Simulation summary

Crystal & Symmetry & System & Functional & Result & experiment \\
\hline
Zr4AuGaN2 & P-6m2 & - & MACE-MPA-0 (machine-learned potential) & E$_{form}$ -1.13 eV/atom & - \\
M'-YTaO4 & P2/c & +2% biaxial strain in the (100) plane & GGA-PBEsol & cell volume per atom 12.4 A^3/atom & unstrained YTaO4 (P2/c): volume 12.21 Å³/atom (diffraction) \\